DFT results

- In3GaAl2N6 in P3m1, +2.4% biaxial strain in the (0001) plane, other dimensions held: HSE (remark: without LO-TO splitting) highest zone-center phonon frequency 780 cm⁻¹
- A15 SnMo$_{3}$ in No. 223: vdW-DF-cx density of states within about 0.2 eV of the Fermi level 0.602 states/eV per atom
- ramsdellite TiO2 in Pnma, +2.4% biaxial strain in the (100) plane: vdW-DF3-opt1 volume 11.5 Å³ per atom [experimental value: unstrained TiO2 (Pnma): volume 11.43 Å³/atom (diffraction)]
- BeMgGe$_{2}$P$_{4}$ in No. 82, +2% (110) biaxial strain: HSE theoretical band gap 1.72 eV
- scandium indium gallium nitride Sc$_{2}$InGaN$_{4}$ in No. 6: WC theoretical band gap 1.60 eV
- AgGa$_{7}$ intermetallic in No. 225: r²SCAN density of states within about 0.2 eV of the Fermi level 0.311 states/eV per atom
- SrRuP in P4/nmm: MACE-MPA-0 (machine-learned potential) shear modulus (Hill average) 30.82 GPa, Young's modulus (Hill average) 77.67 GPa, elastic constant C11 140.9 GPa, elastic constant C12 57.02 GPa, elastic constant C13 30.22 GPa, elastic constant C33 49.09 GPa
- barium lutetium oxide Ba$_{3}$Lu$_{4}$O$_{9}$ in No. 155, shear strain of +1.8% between the [11$\bar{2}$0] and [1$\bar{1}$00] directions: HSE theoretical smallest direct gap 4.699 eV [experimental value: unstrained Ba3Lu4O9 (R3): band gap 5.64 eV (powder, diffuse reflectance)]